First-principles data

## In<sub>2</sub>GaAlO<sub>6</sub> in P-6m2, neutral Al<sub>In</sub> center, 30-atom cell
GGA-PBEsol results
average outward breathing displacement of the defect's nearest neighbours: -0.182 Å
maximum change in position of a host atom: 0.185 Å

## (100)-oriented PrFe<sub>2</sub>GaSb surface in I4mm, 4.1 Å film
LDA results
remark: doubtful
average nearest-neighbor distance: 2.403 Å
slab thickness d between the centres of the outermost atoms: 3.554 Å
minimum atomic pair distance r<sub>min</sub>: 2.287 Å

## MgZn<sub>2</sub>O<sub>3</sub> in P3m1, In<sub>Zn</sub> center (site 4 of 4), 1 in 12
GGA-PBEsol results
remark: doubtful
energy of substitution: 0.94 eV

## SrIn2P2 in P63/mmc, neutral P vacancy, 30-atom cell
LDA results
remark: doubtful
total magnetic moment per cell: 0.023 μ_B
highest spin moment of any atom: 0.003 μ_B

## (100)-oriented HfZrO<sub>4</sub> surface in P2<sub>1</sub>, 10.1 Å film
PET-OMAD-S (machine-learned potential) results
surface energy σ: 1.85 J/m2

## wurtzite AlN in P63mc, (11-20) surface, 4.7 Å film
AM05 results
calculated E<sub>g</sub> (direct): 2.182 eV
experimental value: bulk AlN (2H, P63mc): band gap = 6.2 eV (direct)

## BiSbTe3 in R3m, sheet, 2 layers
HSE06@PBE results
remark: doubtful
IP: 4.81 eV

## Fe2S3O12 in R-3
GGA-PBE results
highest spin moment of any atom: 4.040 μ_B
experimental value: Fe2S3O12 (monoclinic, P21/c): ordered moment = 4.52 μB (for Fe, neutron diffraction)

## WN in P63mc
PET-MAD-S 1.6 (machine-learned potential) results
volume: 11.8 Å3/atom
experimental value: WN (P-6m2): volume = 10.23 Å³/atom (diffraction)

## Ti2Mo5 in C2/m
GGA-PBE results
remark: doubtful: it includes the strain energy of another functional's geometry
E<sub>f</sub>: -0.10 eV/atom

## (100)-oriented AlWMo surface in I4mm, 6.5 Å film
PET-OMat-S (machine-learned potential) results
surface energy σ: 2.73 J/m2

## Ge<sub>2</sub>Se<sub>3</sub>S in C2
GGA-PBEsol results
volume: 26.0 Å3/atom

## quaternary Heusler VFeCoAl in F-43m, (110) surface, 8.0 Å film
r²SCAN results
remark: doubtful: it includes the strain energy of another functional's geometry
surface energy σ: 2.59 J/m2

## SnGe2Si3P6, sheet
PBE+D3(BJ) results
electron affinity: 4.08 eV

## (010)-oriented HfTiN<sub>2</sub> surface in Pmmn, 8.8 Å film
GGA-PBE results
remark: doubtful: it includes the strain energy of another functional's geometry
surface energy σ: 1.30 J/m2

## (11-20)-oriented Li<sub>3</sub>As surface in P6/mmm, 4.5 Å film
r2SCAN+D3(BJ) results
electron affinity: 2.12 eV

## Au2TlGa3 in Fmm2
GGA-PBE results
D<sub>calc</sub>: 10.78 g/cm³
average nearest-neighbor distance: 2.762 Å
lattice parameter a: 5.996 Å
unit-cell parameter b: 9.364 Å
c: 8.863 Å
average distance from Tl to its 15 nearest neighbors: 3.343 Å

## C15 HfFe<sub>2</sub>, neutral V<sub>Hf</sub> center, 24-atom cell
GGA-PBE results
average outward breathing displacement of the defect's nearest neighbours: -0.037 Å
maximum change in position of a host atom: 0.264 Å

## (11-20)-oriented CuPt-ordered InAlP<sub>2</sub> surface, 4.0 Å film
rVV10 results
remark: doubtful: it includes the strain energy of another functional's geometry
surface energy σ: 0.71 J/m2

## OsSe2 in Pnnm, (010) surface, 11.9 Å film
GGA-PBEsol results
electron affinity: 4.90 eV

## LiAgS in P42/mmc
HSE06 results
calculated electronic band gap: 1.31 eV

## (0001)-oriented lonsdaleite Ge surface, 10.1 Å film, hydrogen-capped
HSE06 results
electron affinity: 3.96 eV

## Mg<sub>4</sub>Ir<sub>10</sub>CoNiB<sub>4</sub> in P4/m
LDA results
remark: doubtful: it includes the strain energy of another functional's geometry
E<sub>f</sub>: -0.37 eV/atom

## (010)-oriented Ga<sub>2</sub>GeSiO<sub>7</sub> surface in Cm, 12.2 Å film
GGA-PBE results
average nearest-neighbor distance: 1.742 Å
slab thickness d between the centres of the outermost atoms: 11.24 Å
minimum atomic pair distance r<sub>min</sub>: 1.608 Å